When Lu3C (#71) is calculated with HISS, the lowest zone-centre optic mode frequency (negative when imaginary) is 95.90 cm-1.
We ran HSE06 on ordered In0.5Ga0.5N (#156) and found that its computed E_g is 1.47 eV. In the lab, In0.5Ga0.5N (alloy, wurtzite, P63mc) shows a band gap of 1.75 eV (film, 295 K, optical absorption).
When PdTeO3 (#11) (ε_biax = +1% in the (001) plane) is calculated with r2SCAN+rVV10, the computed lowest direct band-gap energy E_dir is 1.200 eV.
When Sr2AsCl (#166) is calculated with LDA (remark: doubtful), the average high-frequency dielectric constant is 6.566 and the direction-averaged n(0) is 2.562.
When V8MoWAl2 (#139) is calculated with PBEsol, the density of states within about 0.4 eV of the Fermi energy is 0.960 states/eV per atom, the G_H is 59.61 GPa, the E_VRH is 162.0 GPa, the ω_max(Γ) of the simulation cell is 367.1 cm-1, the V4MoAl–V4WAl mixing energy (P4/mmm endmembers as reference) is 0.895 meV/atom and the ν_H is 0.359.
We ran r²SCAN on InGa5As6 (P3m1) and found that its lowest zone-centre optic mode frequency (negative when imaginary) is 35.51 cm-1.
We ran r2SCAN+rVV10 on Ni5GeAl (P4/mmm) and found that its average volume per atom is 11.9 A^3/atom.
We ran PBEsol on Ti3Ir2Pt (P4/mmm) (-2.4% biaxial strain in the (001) plane) (remark: without LO-TO splitting) and found that its maximum zone-center phonon frequency (no LO-TO splitting) is 296 cm-1.
When PH4Br (#129) (+1.5% shear, axes [100] and [001]) is calculated with DD-r2SCANH, the computed E_g is 6.54 eV.
When TaIrPtNi (#119) is calculated with MACE-MPA-0 (machine-learned potential), the elastic stiffness coefficient c44 is 139.1 GPa, the ν_H is 0.313, the polycrystalline P-wave velocity is 4.962 km s⁻¹, the isotropic aggregate V_S is 2.591 km s⁻¹ and the θ_D from elastic constants is 353.2 K.
When ordered CdS0.6Se0.4 (#119) is calculated with TPSS, the computed lowest direct band-gap energy E_dir is 0.984 eV.
We ran TASK on HfZr2S3Se3 (#156) and found that its conduction-band effective mass is 0.68 m_0.
When Rh4GaAlSn2 (#47) is calculated with HSE12s, the bulk modulus K is 193 GPa.
We ran RS-DDH on Ba2Sr2P2O (#139) and found that its computed lowest direct band-gap energy E_dir is 1.406 eV.
When InAl2NSb2 (Imm2) is calculated with PET-MAD-S 1.6 (machine-learned potential) (remark: without LO-TO splitting), the maximum zone-center phonon frequency (no LO-TO splitting) is 723 cm-1.
We ran r2SCAN+rVV10 on SrCr2C2 (#139) and found that its magnetic moment is 0.76 μB per atom.
We ran PET-OMat-S (machine-learned potential) on L12 CrPt3 (#221) (ε_biax = +1.5% in the (001) plane) (remark: without LO-TO splitting) and found that its maximum zone-center phonon frequency (no LO-TO splitting) is 197 cm-1.
When MnZn3Te4 (#111) (ε_biax = +1.6% in the (110) plane) is calculated with PBEsol+SOC, the largest on-site spin moment is 4.210 Bohr magnetons and the largest single-atom μ_orb (magnitude) is 0.032 Bohr magnetons.
When SiO2 (#122) (uniaxial [110] strain of +2%) is calculated with r2SCAN+D3(BJ) (remark: without LO-TO splitting), the maximum zone-center phonon frequency (no LO-TO splitting) is 1128 cm-1. Measurements on unstrained SiO2 (P42/mnm) find a highest zone-centre phonon of 966.2 cm⁻¹ (Raman).
We ran PET-MAD-S 1.6 (machine-learned potential) on dhcp Pd and found that its average volume per atom is 14.9 A^3/atom. As measured, Pd (Fm-3m) has a volume of 14.71 Å³/atom (diffraction).
We ran r²SCAN on In3Bi2 (#164) (same cell size and shape as In3Sb2) and found that its ⟨d_NN⟩ is 3.103 Å and its mean distance d_avg of the 7 nearest atoms from the Bi site is 3.150 Å.
We ran optB88-vdW on WFeCoSi (#216) (remark: without LO-TO splitting) and found that its maximum zone-center phonon frequency (no LO-TO splitting) is 277 cm-1.
When NaAlPoTe (#46) is calculated with PET-MAD-S 1.6 (machine-learned potential), the bulk modulus K is 23 GPa.
When GaAl2N3 (#119) is calculated with GLLB-SC, the computed lowest direct band-gap energy E_dir is 5.095 eV. Experimentally, GaAl2N3 (alloy, P63mc) has a band gap of 4.87 eV (film, optical transmittance and reflectance).
When RbKTl2Ag4Te4 (#12) is calculated with PBEsol, the θ_D from elastic constants is 155.9 K.
We ran HLE16 on BaScF5 (#123) (remark: doubtful) and found that its hole effective mass (harmonic mean over directions) is 3.316 m_0.
When Ta2VMnCo2 (C2/m) is calculated with WC, the density of states within about 0.2 eV of the Fermi energy is 1.275 states/eV per atom, the spin polarization ratio near the Fermi energy is -10.43 % and the largest on-site spin moment is 1.094 Bohr magnetons.
When TiIr2Au (P4/mmm) (on the lattice of TiIr2Cu) is calculated with r²SCAN, the electrical resistivity at 300 K is 13.2 uOhm cm.
We ran PBEsol on MnIn (#221) (remark: not the ground state) and found that its average volume per atom is 16.7 A^3/atom.
When K2MnCl4Br2 (#139) is calculated with HSE06, the computed E_g is 1.35 eV.
We ran PBEsol on Ni4HgSb (#12) and found that its θ_D from elastic constants is 223.8 K.
When Hf2TiSi6 (#21) is calculated with PBEsol (remark: without LO-TO splitting), the maximum zone-center phonon frequency (no LO-TO splitting) is 373 cm-1.